crystal, space group, case, expt., method, remark, ΔE_f [eV atom⁻¹]
Mg₄Ag₃Ge, "R3̄m, #166", -, -, SevenNet-l3i5 (machine-learned potential), -, -0.19
Na₃H₂I, "Immm, #71", -, -, PBEsol, -, -0.60
Si₂GeN₄, "P2₁/m, #11", -, -, rev-vdW-DF2, doubtful: it includes the strain energy of another functional's geometry, -0.83
Pb₄O₂SBr₂, "C2/m, #12", -, -, r2SCAN, -, -1.17
SnGeTe₂S₂, "C2, #5", -, -, HSE06, -, -0.22
kagome-staircase Ni₃V₂O₈, -, -, -, optPBE-vdW, doubtful: it includes the strain energy of another functional's geometry, -1.81
SrAl4O7, C2/c, -, -, r2SCAN, -, -3.32
Mg₄SiGeSe₈, "F4̄3m, #216", -, -, WC, doubtful: it includes the strain energy of another functional's geometry, -0.76
La2Ni2AsP, P-6m2, -, -, PET-OMat-S (machine-learned potential), -, -1.13
NaTaOCl₄, "C2/m, #12", "free-standing 2D crystal, 1 layer", -, LDA, doubtful: it includes the strain energy of another functional's geometry, -1.96
Ni₃B, "Cmcm, #63", -, "Ni3B (orthorhombic, Pnma): formation enthalpy = -88.9 kJ/mol (298 K)", r2SCAN, -, -0.21
YIr₂P₂, "P4/nmm, #129", -, -, PET-MAD-S 1.6 (machine-learned potential), -, -1.12
zircon-type CeSiO₄, -, -, "formation enthalpy = -1972 kJ/mol (powder, 298 K, oxide melt solution calorimetry)", HSE06, -, -3.34
Sc₄TaS₂, "Cmcm, #63", -, -, vdW-DF-cx, doubtful: it includes the strain energy of another functional's geometry, -0.99
In₂SbSe, "P4/mmm, #123", -, -, r2SCAN, -, -0.35
ZrNbN, "P4/nmm, #129", -, -, SevenNet-0 (machine-learned potential), -, -1.08